Computed values

NaPd [Pm-3m] by PBE => magnetic moment 0.00 μ_B/atom
LiSc2Ru [Fm-3m, no. 225] by r2SCAN+rVV10 => mass density 4.79 g/cc, energy relative to the most stable decomposition products 41 meV per atom, cohesive energy 4.51 eV atom⁻¹, total DOS at the Fermi energy 0.70 per eV per atom
CaSeO3 [R-3] by r2SCAN+rVV10 => mass density 3.63 g/cc, energy relative to the most stable decomposition products 120 meV per atom, cohesive energy 4.65 eV atom⁻¹
SrNb2O3(PO4)2 [R-3c, no. 167] by r2SCAN => mass density 4.06 g/cc, energy relative to the most stable decomposition products 15 meV per atom, cohesive energy 6.13 eV atom⁻¹
KLaPtO4 [P-421m] by r2SCAN => formation energy per atom -1.92 eV atom⁻¹
NaSi(CN2)N [Pca21, no. 29] by r2SCAN => mass density 2.28 g/cc, energy relative to the most stable decomposition products 18 meV per atom, cohesive energy 5.34 eV atom⁻¹
Mg-based ZIF bearing F at ring positions 2, 4 and 5 by r2SCAN-D4 => mass density 1.05 g/cc, maximum cavity diameter 10.6 angstrom
NiPdF4 [Cmmm, no. 65] by a learned potential, on slabs that it relaxed and DFT didn't => mean surface energy γ of the equilibrium morphology (slabs relaxed by ML force field, not by DFT) 0.76 J/m2, relative area of the predominant {hkl} family on the equilibrium crystal shape (ECS), from MLIP-optimized slabs without DFT reoptimization 37 %, equilibrium crystal shape (ECS) flatness (slabs relaxed by ML potential, not DFT) 1.02, Wulff shape elongation (MLIP-relaxed slabs, no DFT relaxation) 1.04, sphericity of the equilibrium crystal shape from slabs relaxed with a machine-learning potential rather than DFT 0.95
ReOs(1 0 0) surface [Pmma, no. 51] by PBE => γ_surf 2.86 J/m2
YPt3 [P63/mmc, no. 194] by r2SCAN => mean atomic volume 17.3 A^3/atom [experimental value: YPt3 (Pm-3m): volume = 16.93 Å³/atom (diffraction)]
LiSiBO4 [R3] by r2SCAN (remark: without LO-TO splitting) => ω_max(Γ) 1158 cm^-1
Ag3Hg3Sn4O12 [P-62m, no. 189] by r2SCAN => formation energy per atom -1.02 eV atom⁻¹